r²SCAN gives Ca2Si5N8 (Cc) (temperature: 300) a lattice thermal conductivity κL in the c direction at room temperature from the phonon BTE with the r2SCAN functional of 7.65 W m⁻¹ K⁻¹ and a lattice heat conductivity over linear thermal expansivity (λ_lat/α) at room temperature with the r2SCAN functional of 2.33 MW/m. r²SCAN+rVV10 predicts that In4SeS3 (Pm) has a magnetic moment per atom of 0.00 Bohr magnetons per atom. HSE06 with spin-orbit coupling where it matters, at 300 K gives Ga2Be5N2S5 (R3m) a conduction-band DOS effective mass from HSE06 of 0.45 m_e. a Pourbaix diagram (r²SCAN, with tabulated energies of ions and oxides) predicts that MoV5Ca2Sr4O18 (P4/mmm) (pH: 7) has a thermodynamic driving force for aqueous decomposition at pH 7 and a potential of 1.23 V of 0.36 eV per atom, an atomic fraction lost to dissolution or gas evolution at pH 7 and 1.23 V (excluding O and H) of 100 % and a volume of O-bearing solid corrosion products normalized to the volume of material consumed (pH 7, 1.23 V) of 0.0.